orthorhombic perovskite TiBaO3 | SevenNet-l3i5 (machine-learned potential) | E_form: -3.09 eV atom⁻¹; vs lab value: TiBaO3 (P4mm): formation enthalpy -1659.8 kJ/mol (298 K)
CuHgMg [Imma] | PW91 | density of states within about 0.2 eV of the Fermi energy: 0.313 states/eV per atom
Mo3W2NbC6 [P3m1], under uniaxial strain of +4.5% in the [11-20] direction | MACE-MPA-0 (machine-learned potential) | energy relative to the unstrained structure: 28.51 meV per atom | applied uniaxial stress (σ > 0 for tension): 19.01 GPa
SnZnO3 [C2/m], shear strain of +2.25% between the [100] and [010] directions | DFT-LDA (remark: doubtful) | hole conductivity effective mass (directional harmonic mean): 2.852 m₀
Al5InP6 [Cm], under uniaxial strain of -1% in the [010] direction | DFT (PBE) | volume: 21.6 Å³/atom
PtIrMo4Nb2 [Pm], under uniaxial strain of -0.8% in the [010] direction | PET-OMAD-S (machine-learned potential) | volume: 15.6 Å³/atom
BN [P6_3/mmc], under biaxial strain of +3.6% in the (0001) plane | GW (G0W0 from PBEsol) | calculated energy band gap: 4.84 eV; vs lab value: unstrained BN (hexagonal, P63/mmc): band gap 5.9 eV
Sn [Pm-3m] | DFT (PBEsol) | volume: 27.9 Å³/atom; vs lab value: Sn (I41/amd): volume 27.06 Å³/atom (298 K, diffraction)
Na2AlInSi4O12 [C2], +1.2% biaxial strain in the (001) plane | PET-MAD-S 1.6 (machine-learned potential) | volume: 11.0 Å³/atom
Ga3InS4 [P3m1] | DFT-LDA | hole conductivity effective mass (directional harmonic mean): 0.363 m₀
Al4AgPtRu2 [R-3m] | SevenNet-0 (machine-learned potential) | c44: 30.89 GPa | ν_VRH: 0.407 | longitudinal wave speed c_L in a polycrystal: 4.928 km/s | S-wave velocity of the polycrystalline material: 1.950 km/s | Θ_D (elastic): 271.1 K
TiHfS2Se2, two-dimensional crystal, strained +0.5% along both in-plane axes | DFT (PBE) | E_vac − E_F: 5.51 eV